compound  space group  lab value  theory  result
TaTe4  P4/mcc  -  r²SCAN  G_Hill 23.88 GPa; modulus of elasticity (Hill average) 59.38 GPa; elastic modulus C11 81.15 GPa; elastic modulus C12 20.77 GPa; elastic modulus C13 10.43 GPa; elastic modulus C33 101.5 GPa
V2TiHfO8  No. 6  -  PET-OMat-S (machine-learned potential)  G_Hill 24.75 GPa; modulus of elasticity (Hill average) 67.45 GPa; largest normal-mode wavenumber at the simulation cell's Brillouin-zone center 954.7 cm-1; TiVO4–HfVO4 mixing energy (Pmc21 endmembers as reference) 0.577 meV atom⁻¹; νH 0.363; isotropic aggregate VP 5.680 km s⁻¹
HfZrSn2S4Se4  C2/m  -  r²SCAN+rVV10  G_Hill 19.43 GPa; modulus of elasticity (Hill average) 48.83 GPa; νH 0.256
PbCsBrCl2  No. 123  -  PET-OMat-S+D3(BJ) (machine-learned potential)  G_Hill 9.48 GPa; modulus of elasticity (Hill average) 24.96 GPa; largest normal-mode wavenumber at the simulation cell's Brillouin-zone center 130.2 cm-1
PdNi2  P-3m1  -  EAM (force field)  G_Hill 53.34 GPa; modulus of elasticity (Hill average) 142.5 GPa; elastic modulus C11 233.2 GPa; elastic modulus C12 108.5 GPa; elastic modulus C13 91.98 GPa; elastic modulus C33 248.1 GPa
Pb4SiGe7  No. 156  -  PET-OMat-S (machine-learned potential)  G_Hill 19.47 GPa; modulus of elasticity (Hill average) 50.77 GPa; largest normal-mode wavenumber at the simulation cell's Brillouin-zone center 322.4 cm-1; PbGe2–PbSi2 mixing energy (P-6m2 endmembers as reference) 2.149 meV atom⁻¹
Ga2V3Nb3  No. 155  -  SevenNet-0 (machine-learned potential)  G_Hill 53.34 GPa; modulus of elasticity (Hill average) 146.0 GPa; largest normal-mode wavenumber at the simulation cell's Brillouin-zone center 222.7 cm-1; V3Ga–Nb3Ga mixing energy (Pm-3n endmembers as reference) 18.31 meV atom⁻¹
SnTiGeSiO8  No. 1  -  MACE-MPA-0 (machine-learned potential)  G_Hill 13.45 GPa; modulus of elasticity (Hill average) 31.86 GPa; largest normal-mode wavenumber at the simulation cell's Brillouin-zone center 1001 cm-1; νH 0.184; isotropic aggregate VP 3.472 km s⁻¹; transverse elastic wave velocity in the polycrystal 2.161 km s⁻¹
Hg4SeS3  No. 215  -  Stillinger-Weber (force field)  G_Hill 22.68 GPa; modulus of elasticity (Hill average) 60.82 GPa; HgSe–HgS mixing energy (F-43m endmembers as reference) 2.905 meV atom⁻¹; νH 0.341; isotropic aggregate VP 3.460 km s⁻¹; transverse elastic wave velocity in the polycrystal 1.699 km s⁻¹
zinc-blende cadmium sulfide  No. 216  CdS (P63mc): Young's modulus = 45 GPa, Poisson's ratio = 0.364 (isotropic average of measured elastic constants); CdS (hexagonal, P63mc): shear modulus = 15 GPa (polycrystal, 293 K)  PET-OMat-S (machine-learned potential)  G_Hill 18.52 GPa; modulus of elasticity (Hill average) 49.81 GPa; elastic modulus C11 67.75 GPa; elastic modulus C12 46.38 GPa; elastic modulus C44 26.77 GPa; νH 0.345
GaIn3Cd2S8  No. 5  -  PET-MAD-S 1.6 (machine-learned potential)  G_Hill 16.17 GPa; modulus of elasticity (Hill average) 42.02 GPa; largest normal-mode wavenumber at the simulation cell's Brillouin-zone center 341.1 cm-1; CdIn2S4–CdGa2S4 mixing energy (Ama2 endmembers as reference) 3.535 meV atom⁻¹; νH 0.300; isotropic aggregate VP 3.666 km s⁻¹
Al2GaInO6  No. 146  -  GGA-PBE  G_Hill 101.2 GPa; modulus of elasticity (Hill average) 258.1 GPa; elastic modulus C11 370.3 GPa; elastic modulus C12 150.9 GPa
Y2TaNbO8  P2  -  MACE-MPA-0 (machine-learned potential)  G_Hill 61.58 GPa; modulus of elasticity (Hill average) 160.8 GPa; νH 0.306
ZrHfGeSiO8  No. 82  -  GGA-PBE  G_Hill 89.38 GPa; modulus of elasticity (Hill average) 235.6 GPa; elastic modulus C11 394.3 GPa; elastic modulus C12 180.5 GPa; elastic modulus C13 133.2 GPa; elastic modulus C33 291.9 GPa
zinc aluminum selenide  No. 82  -  GGA-PBE  G_Hill 24.15 GPa; modulus of elasticity (Hill average) 59.85 GPa; elastic modulus C11 57.23 GPa; elastic modulus C12 25.79 GPa; elastic modulus C13 29.44 GPa; elastic modulus C33 60.80 GPa
Ga4Sb3As  P-43m  -  PET-OMat-S (machine-learned potential)  G_Hill 29.88 GPa; modulus of elasticity (Hill average) 73.97 GPa; GaAs–GaSb mixing energy (F-43m endmembers as reference) 17.49 meV atom⁻¹; νH 0.238; empirically predicted hardness HV 4.512 GPa; isotropic aggregate VP 4.066 km s⁻¹
InFe3C  No. 221  -  SevenNet-l3i5 (machine-learned potential)  G_Hill 52.96 GPa; modulus of elasticity (Hill average) 148.7 GPa; elastic modulus C11 341.6 GPa; elastic modulus C12 215.2 GPa; elastic modulus C44 47.03 GPa; νH 0.404
VZr2C3  No. 71  -  PET-OMat-S (machine-learned potential)  G_Hill 153.6 GPa; modulus of elasticity (Hill average) 375.4 GPa; largest normal-mode wavenumber at the simulation cell's Brillouin-zone center 649.3 cm-1; ZrC–VC mixing energy (Fm-3m endmembers as reference) 124.8 meV atom⁻¹; νH 0.222; isotropic aggregate VP 8.218 km s⁻¹
SnSi2CGe2  No. 44  -  PET-MAD-S 1.6 (machine-learned potential)  G_Hill 52.19 GPa; modulus of elasticity (Hill average) 132.1 GPa
Rh3Cu  No. 221  -  PET-MAD-S 1.6 (machine-learned potential)  G_Hill 88.07 GPa; modulus of elasticity (Hill average) 232.7 GPa; largest normal-mode wavenumber at the simulation cell's Brillouin-zone center 223.6 cm-1; ΔH_mix from the Fm-3m end members Rh and Cu 83.16 meV atom⁻¹; νH 0.321; isotropic aggregate VP 5.371 km s⁻¹
SnGeI4  No. 10  -  DFT-LDA  G_Hill 8.49 GPa; modulus of elasticity (Hill average) 21.98 GPa; νH 0.295
NbTaNaKO6  No. 47  -  MACE-MPA-0 (machine-learned potential)  G_Hill 101.4 GPa; modulus of elasticity (Hill average) 254.8 GPa; largest normal-mode wavenumber at the simulation cell's Brillouin-zone center 864.0 cm-1; νH 0.256; isotropic aggregate VP 7.483 km s⁻¹; transverse elastic wave velocity in the polycrystal 4.284 km s⁻¹
cubic perovskite lead metastannate  No. 221  -  GGA-PBEsol  G_Hill 86.67 GPa; modulus of elasticity (Hill average) 220.8 GPa; elastic modulus C11 293.6 GPa; elastic modulus C12 97.17 GPa; elastic modulus C44 79.72 GPa
ZrHfBr6Cl2  No. 1  -  MACE-MPA-0+D3(BJ) (machine-learned potential)  G_Hill 7.34 GPa; modulus of elasticity (Hill average) 18.34 GPa; largest normal-mode wavenumber at the simulation cell's Brillouin-zone center 358.7 cm-1; HfZrCl8–HfZrBr8 mixing energy (P2 endmembers as reference) -1.670 meV atom⁻¹; νH 0.250
Zn4TeSSe2  No. 6  -  Stillinger-Weber (force field)  G_Hill 34.33 GPa; modulus of elasticity (Hill average) 90.08 GPa; largest normal-mode wavenumber at the simulation cell's Brillouin-zone center 415.4 cm-1; Zn2SSe–Zn2TeSe mixing energy (Pmc21 endmembers as reference) 26.02 meV atom⁻¹; νH 0.312; isotropic aggregate VP 4.965 km s⁻¹
Al4Ni2CoPt  No. 99  -  SevenNet-l3i5 (machine-learned potential)  G_Hill 42.80 GPa; modulus of elasticity (Hill average) 118.5 GPa; largest normal-mode wavenumber at the simulation cell's Brillouin-zone center 368.0 cm-1; PtNi3Al4–PtCo3Al4 mixing energy (P4/mmm endmembers as reference) -0.038 meV atom⁻¹
Ga3In2As4Sb  No. 160  -  PET-OMAD-S (machine-learned potential)  G_Hill 27.60 GPa; modulus of elasticity (Hill average) 70.81 GPa; elastic modulus C11 95.62 GPa; elastic modulus C12 34.79 GPa; elastic modulus C13 30.08 GPa; elastic modulus C33 108.0 GPa
PdCo6  No. 12  -  MEAM (force field)  G_Hill 102.9 GPa; modulus of elasticity (Hill average) 269.5 GPa; νH 0.309; isotropic aggregate VP 6.335 km s⁻¹; transverse elastic wave velocity in the polycrystal 3.331 km s⁻¹; elastic Debye temperature θD 487.6 K
MoZrTe8  No. 89  -  PET-OMAD-S (machine-learned potential)  G_Hill 16.57 GPa; modulus of elasticity (Hill average) 42.97 GPa; elastic modulus C11 83.62 GPa; elastic modulus C12 10.71 GPa; elastic modulus C13 11.25 GPa; elastic modulus C33 82.76 GPa
PdPtGeSi  Pm  -  PET-MAD-S 1.6 (machine-learned potential)  G_Hill 63.62 GPa; modulus of elasticity (Hill average) 167.1 GPa; largest normal-mode wavenumber at the simulation cell's Brillouin-zone center 355.7 cm-1; Pt2GeSi–Pd2GeSi mixing energy (Pmc21 endmembers as reference) -20.17 meV atom⁻¹
GaAl3Co4  No. 229  -  PET-OMat-S (machine-learned potential)  G_Hill 90.58 GPa; modulus of elasticity (Hill average) 231.7 GPa; largest normal-mode wavenumber at the simulation cell's Brillouin-zone center 374.9 cm-1; CoGa–CoAl mixing energy (Pm-3m endmembers as reference) -0.389 meV atom⁻¹; νH 0.279; isotropic aggregate VP 6.559 km s⁻¹
Ni2Fe2AsP  No. 166  -  PET-OMat-S (machine-learned potential)  G_Hill 63.13 GPa; modulus of elasticity (Hill average) 168.7 GPa; elastic modulus C11 243.8 GPa; elastic modulus C12 141.2 GPa; elastic modulus C13 126.1 GPa; elastic modulus C33 271.5 GPa